DFT results

When rhombohedral HgZn₄S₃Se₂ (#160) is calculated with r2SCAN, the formation energy is -0.8 eV/atom.
In experiments on unstrained ZnCd2Se3 (alloy, P63mc), the band gap is 1.99 eV (295 K, photoluminescence). We ran HSE06 on trigonal ZnCd₂Se₃ (#156) (-2% axial strain in the [0001] direction) and found that its computed smallest direct gap is 1.648 eV, its energy relative to the unstrained cell is 2.471 meV/atom and its uniaxial stress, positive in tension is -1.445 GPa.
We ran PBEsol+DMFT on cubic TiIn₆ (#225) and found that its computed band gap is 0.0 eV.
We ran PET-OMat-S (machine-learned potential) on tetragonal Ru₃Al₅ (#99) and found that its lowest optical phonon at the zone centre (negative if imaginary) is 50.18 cm⁻¹.